First-principles data

Formula; Symmetry; Case; Functional; Remark; Result; expt.
HfZrPb2O6; Fm-3m; -; DFT-PBEsol; -; formation energy -2.58 eV/atom; -
Zn7S6Se; Imm2; -; DFT-r2SCAN; -; computed smallest direct gap 2.391 eV; -
Cu9NiPt2; P4/mmm; -3% biaxial strain in the (110) plane; EAM (force field); -; volume 11.4 Å³/atom; -
ReSTe; P63mc; -; DFT (LDA); -; density of states within about 0.2 eV of the Fermi level 0.748 states/eV per atom; -
LuZnKH6; P3m1; -; MACE-MPA-0 (machine-learned potential); -; formation energy -0.19 eV/atom; -
B2 TiRu; Pm-3m; -; DFT-r2SCAN; -; volume 14.5 Å³/atom; volume = 14.42 Å³/atom (diffraction)
Ni5Co5HfCa; Cmm2; -; SCAN; -; net magnetic moment 0.81 μB/atom; -
anti-CdCl2-type cesium oxide; R-3m; -3.6% biaxial strain in the (0001) plane; DFT-PBE; -; mean electron effective mass 0.46 m_e; -
Mg3CuO4; C2/m; -; DFT-PBEsol; -; "density 4.453 g/cm³; mean distance to the nearest neighbour 2.052 Å; lattice constant a 9.914 Å; lattice constant b 3.004 Å; lattice constant c 5.119 Å; β of the conventional cell 101.3 °"; -
fluorite-type CuAl2; -; +1.5% biaxial strain in the (001) plane; PET-OMat-S (machine-learned potential); -; "energy relative to the unstrained cell 2.884 meV/atom; mean in-plane stress, positive in tension 1.984 GPa"; -
kagome Sn6Mn6Lu; P6/mmm; no spin; DFT-PBEsol; doubtful: it includes the strain energy of another functional's geometry; energy relative to the ferromagnetic start 448.1 meV per Mn atom; -
YSc5N6; C2/m; -; PET-MAD-S 1.6+D3(BJ) (machine-learned potential); -; bulk modulus 190 GPa; -
rutile titanium dioxide; -; -0.8% uniaxial strain along [001]; PBE+U; -; "hole mass (harmonic mean over directions) 2.155 m_e; energy relative to the unstrained cell 0.795 meV/atom; uniaxial stress, positive in tension -2.900 GPa"; unstrained TiO2 (anatase, I41/amd): hole mass = 0.8 m_e
η′-Sn5Cu6; -; -1.5% biaxial strain in the (001) plane; DFT-r2SCAN; -; "density of states within about 0.4 eV of the Fermi level 0.308 states/eV per atom; energy relative to the unstrained cell 4.502 meV/atom; mean in-plane stress, positive in tension -2.663 GPa"; -
CrRuCl6; -; nanosheet; DFT-r2SCAN; -; largest spin moment on one atom 2.879 μB; -
MoWP3N; Cm; -; PET-MAD-S 1.6 (machine-learned potential); -; lowest optical phonon at the zone centre (negative if imaginary) 158.5 cm⁻¹; -
Sn4SSe3; Pmm2; -; rev-vdW-DF2; -; "density 5.907 g/cm³; mean distance to the nearest neighbour 2.705 Å; lattice constant a 4.226 Å; lattice constant b 4.235 Å; lattice constant c 11.69 Å; mean distance from the Sn site to its 5 nearest neighbours 2.940 Å"; -
Ti4CdMgO8; F-43m; on the lattice of MgNiTi4O8; DFT-PBE; -; net magnetic moment 0.13 μB/atom; -
BaS2 (barium disulfide); C2/c; +3% biaxial strain in the (001) plane; DFT-PBEsol; -; "energy relative to the unstrained cell 7.787 meV/atom; mean in-plane stress, positive in tension 1.465 GPa"; -
VTaSc2O8; I-4; -2% biaxial strain in the (001) plane; B3LYP; -; computed band gap 4.31 eV; -
cubic boron phosphide; -; -; HSE06@PBE; -; computed band gap 1.97 eV; band gap = 2.1 eV
TiVSi4; F222; -; PET-OMat-S (machine-learned potential); without LO-TO splitting; highest zone-center phonon frequency 455 cm-1; -
CdZnSe2; R3m; -; vdW-DF-cx; without LO-TO splitting; highest zone-center phonon frequency 223 cm-1; -
AlInCo4Fe2; R-3m; +1.2% biaxial strain in the (0001) plane; DFT-PBEsol; -; volume 12.1 Å³/atom; -